DFT results

Mg2SiO4 (I-42d) / r²SCAN / average volume per atom: 11.1 A^3/atom; vs experiment: Mg2SiO4 (Pnma): volume = 10.37 Å³/atom (295 K, diffraction)
Ca3Ru (R-3m) / r²SCAN / average volume per atom: 35.9 A^3/atom
Y7TbH16 (Fm-3m) / r²SCAN / average volume per atom: 11.8 A^3/atom
MoFe2O6 (Pbcn) / r2SCAN+U / average volume per atom: 10.7 A^3/atom
SrC3 (C2/m) / r2SCAN+rVV10 / average volume per atom: 13.3 A^3/atom
CaCr6Sn (I4/mmm) / r²SCAN / average volume per atom: 16.6 A^3/atom
PtBa2SiO6 (P21/c) / r²SCAN / average volume per atom: 15.0 A^3/atom
BaV2Sb2 (P-1) / r²SCAN / average volume per atom: 27.1 A^3/atom